{"formula": "KTl3(CO3)4", "sg": "R32, no. 155", "xc": "r2SCAN meta-GGA", "orbital-resolved DOS at EF for Tl 6s (eV⁻¹ per Tl atom)": 0.73, "orbital-resolved DOS at EF for Tl 6p (eV⁻¹ per Tl atom)": 0.024, "orbital-resolved DOS at EF for C 2p (eV⁻¹ per C atom)": 0.028, "orbital-resolved DOS at EF for O 2p (eV⁻¹ per O atom)": 0.14}
{"formula": "C16H12N2O", "sg": "P1", "xc": "r2SCAN meta-GGA", "r²SCAN bandgap excluding SOC [eV]": 3.03}
{"formula": "YPt2Cu2", "sg": "I4/mmm, no. 139", "xc": "r2SCAN meta-GGA", "orbital-resolved DOS at EF for Y 4d (eV⁻¹ per Y atom)": 0.28, "orbital-resolved DOS at EF for Pt 5d (eV⁻¹ per Pt atom)": 0.18, "orbital-resolved DOS at EF for Cu 3d (eV⁻¹ per Cu atom)": 0.095}
{"formula": "Rb2ThPuS4", "sg": "P2/m", "xc": "r2SCAN+rVV10", "formation enthalpy [eV per atom]": -1.97}
{"formula": "Cs2Mn(SeO4)2·6H2O Tutton's salt", "xc": "r2SCAN+U", "mean net atomic charge of Cs from Bader analysis [e]": 0.91, "mean net atomic charge of Mn from Bader analysis [e]": 1.62, "mean net atomic charge of H from Bader analysis [e]": 0.64, "mean net atomic charge of Se from Bader analysis [e]": 2.95, "mean net atomic charge of O from Bader analysis [e]": -1.21}
{"formula": "Nb5Ir", "sg": "Cmmm, no. 65", "xc": "r2SCAN meta-GGA", "dNN(Nb–Ir) [Å]": 2.79, "minimum Nb–Nb interatomic distance [Å]": 2.80}
{"formula": "Zn(HSO4)2", "sg": "P21/c, no. 14", "xc": "r2SCAN meta-GGA", "magnitude of the H quadrupole coupling constant [MHz]": 0.208, "highest NQR transition frequency for H [MHz]": 0.164, "electric field gradient (EFG) Vzz at sulfur nuclei [×10²¹ V/m²]": 3.77, "S-site field-gradient asymmetry parameter": 0.22, "magnitude of the S quadrupole coupling constant [MHz]": 6.32, "highest NQR transition frequency for S [MHz]": 3.19}
{"formula": "Rb2KSbS4", "sg": "I-42m, no. 121", "xc": "r2SCAN+rVV10 shifted to the HSE06 gap", "refractive index at 589 nm (E ⊥ c)": 2.07, "nc(589 nm)": 2.08}
{"formula": "NdPt4In", "sg": "F-43m, no. 216", "xc": "r2SCAN meta-GGA", "total DOS at the Fermi energy calculated with SOC [per eV per atom]": 0.49}
{"formula": "RbCe2Se3", "sg": "P63/mmc, no. 194", "xc": "HSE06 hybrid DFT", "calculated bandgap energy [eV]": 0.00}
{"formula": "Ba2FeReO6", "sg": "I4/mmm, no. 139", "expt.": "saturation moment per atom = 0.3 μB (high-field magnetization)", "xc": "r2SCAN+U", "saturation magnetization [T]": 0.26, "DOS spin polarization at EF [%]": -100}
{"formula": "CuInGa", "sg": "P4/nmm, no. 129", "xc": "r2SCAN meta-GGA", "ε1 at 633 nm": -6.8, "dielectric loss factor ε″ at 633 nm wavelength": 39}
{"formula": "tialite (Al2TiO5)", "xc": "r2SCAN meta-GGA", "electron effective mass m* [m_e]": 2.90}
{"formula": "GdO(OH)", "sg": "P21/m, no. 11", "xc": "r2SCAN meta-GGA", "mean net atomic charge of Gd from Bader analysis [e]": 2.16, "mean net atomic charge of O from Bader analysis [e]": -1.36, "mean net atomic charge of H from Bader analysis [e]": 0.55}
{"formula": "Sc4W2Si3C3", "sg": "C2/c, no. 15", "xc": "r2SCAN meta-GGA", "total DOS at the Fermi energy calculated with SOC [per eV per atom]": 0.29, "cohesive energy Ec including the spin-orbit interaction [eV per atom]": 6.31}
{"formula": "Sc8Ga2Sn", "sg": "C2/m", "xc": "r2SCAN meta-GGA", "total DOS at the Fermi energy calculated with SOC [per eV per atom]": 0.86}
{"formula": "WMo2Te2Se4", "sg": "P3m1, no. 156", "xc": "HSE06 hybrid DFT", "calculated direct band gap [eV]": 0.97, "calculated band gap including spin-orbit coupling [eV]": 0.78, "calculated direct gap Eg,dir with spin-orbit coupling included [eV]": 0.78}
{"formula": "Cs2OsF6", "sg": "P-3m1, no. 164", "xc": "r2SCAN meta-GGA", "bulk/shear modulus ratio": 2.22, "longitudinal wave speed cL [km/s]": 2.69, "shear wave velocity [km/s]": 1.43, "average sound velocity [km/s]": 1.60, "Debye temperature θD [K]": 179, "κ_min [W/m·K]": 0.44}
{"formula": "AgRhSnS3", "sg": "Cmcm, no. 63", "xc": "r2SCAN meta-GGA", "resistivity–mean free path product along the worst axis [×10⁻¹⁶ Ω m²]": 170}
{"formula": "BaAg6Si2", "sg": "P4/mmm, no. 123", "xc": "r2SCAN meta-GGA", "mean net atomic charge of Ba from Bader analysis [e]": 1.27, "mean net atomic charge of Ag from Bader analysis [e]": -0.12, "mean net atomic charge of Si from Bader analysis [e]": -0.28}
{"formula": "InTi4N2S", "sg": "P-6m2, no. 187", "xc": "r2SCAN meta-GGA", "plasma frequency [eV]": 3.67, "vF,rms [×10⁵ m/s]": 3.61, "figure of merit ρ0λ [×10⁻¹⁶ Ω m²]": 14.2, "minimum unscreened plasma frequency [eV]": 2.90, "highest plasma frequency ωp in any direction [eV]": 4.00, "product of resistivity and electron mean free path along the most favourable axis [×10⁻¹⁶ Ω m²]": 11.9}
{"formula": "KTl2LaCl6", "sg": "P21/c, no. 14", "xc": "r2SCAN+rVV10", "mean Bader atomic volume of potassium [Å³]": 20.8, "mean Bader atomic volume of thallium [Å³]": 32.2, "mean Bader atomic volume of lanthanum [Å³]": 20.6, "mean Bader atomic volume of chlorine [Å³]": 35.1}
{"formula": "HfTi2Bi", "sg": "P4/mmm, no. 123", "xc": "r2SCAN meta-GGA", "volume per atom [A^3/atom]": 20.2}
{"formula": "Y3Pd3Ga2", "sg": "Cmcm, no. 63", "xc": "r2SCAN meta-GGA", "unscreened plasma energy of the conduction electrons [eV]": 3.18, "unscreened plasma energy (minimum over polarisation directions) [eV]": 2.44, "lowest plasmon energy [eV]": 13.00, "plasmonic figure of merit −ε′/ε″ at 633 nm": 0.79, "absorptance averaged over the solar spectrum in the opaque limit [%]": 36, "visible light transmittance of a 10 nm film [%]": 37}